cubic perovskite caesium cadmium fluoride (#221) was studied in r²SCAN, where its modulus of rigidity equals 28 GPa and its modulus of elasticity in tension equals 75 GPa. Measurements on it find a shear modulus of 28.5 GPa (single crystal).
Li<sub>2</sub>SiAs<sub>2</sub> (I-42d) was studied in HSE06, where its theoretical minimum direct band gap equals 2.09 eV.
Within HSE06, HgTa<sub>2</sub>O<sub>6</sub> (P4<sub>2</sub>/mnm) is found to have a theoretical minimum direct band gap of 3.99 eV.
Within DD-r2SCANH with spin-orbit coupling, BaSiB<sub>2</sub>O<sub>6</sub> (P2<sub>1</sub>/c) is found to have a difference between the lowest direct and fundamental band gaps (E<sub>dir</sub> − E<sub>g</sub>) in DD-r2SCANH of 0.01 eV.
SrBi<sub>2</sub> (Cmcm) was studied in r²SCAN, where its net magnetization equals 0.0 μB/atom.
Within r2SCAN+U, MgMn(CO<sub>3</sub>)<sub>2</sub> (R32) is found to have a V/N of 10 Å³/atom.
BaCu<sub>3</sub>H<sub>5</sub> (I4/mcm) was studied in r²SCAN, where its H Bader charge equals -0.46 e.
Yb<sub>2</sub>SnF<sub>6</sub> (R-3m) was studied in r²SCAN, where its largest site-resolved magnetic moment equals 0.54 μ_B, its J<sub>s</sub> equals 0.00 T and its magnitude of the spin polarization at the Fermi level equals 0.0 %.
Within GGA-PBE, BaMo<sub>6</sub>Se<sub>6</sub>S<sub>2</sub> (R-3) is found to have a net magnetization of 0.0 μB/atom.
Within HSE06, CsBa<sub>2</sub>LaS<sub>4</sub> (Cmmm) is found to have a theoretical minimum direct band gap of 3.10 eV.
Within r²SCAN, half-Heusler MgNiSb (F-43m) is found to have a net magnetization of 0.0 μB/atom.
Within r²SCAN, Mg<sub>7</sub>Zn (Im-3m) is found to have a ρ<sub>calc</sub> of 2.32 g/cm^3, a cohesive energy of 1.64 eV/atom and an electronic density of states at the Fermi level N(E<sub>F</sub>) of 0.362 per eV per atom.
Within r²SCAN, Co<sub>7</sub>Ga (P-6m2) is found to have a net magnetization of 1.5 μB/atom.
Ag<sub>12</sub>Te<sub>5</sub>S<sub>2</sub> (P6/mmm) was studied in GGA-PBE, where its ρ<sub>calc</sub> equals 7.53 g/cm^3, its energy above the lowest-energy combination of other phases equals 50 meV per atom, its cohesive energy equals 2.56 eV/atom and its electronic density of states at the Fermi level N(E<sub>F</sub>) equals 0.24 per eV per atom.
Tl<sub>3</sub>GeTe<sub>3</sub> (R-3) was studied in r2SCAN+rVV10, where its net magnetization equals 0.0 μB/atom.
Within HSE06, on r2SCAN's cells, K2HgSn (Cmcm) is found to have a dE_g/dP (HSE06) of -56.4 meV per GPa.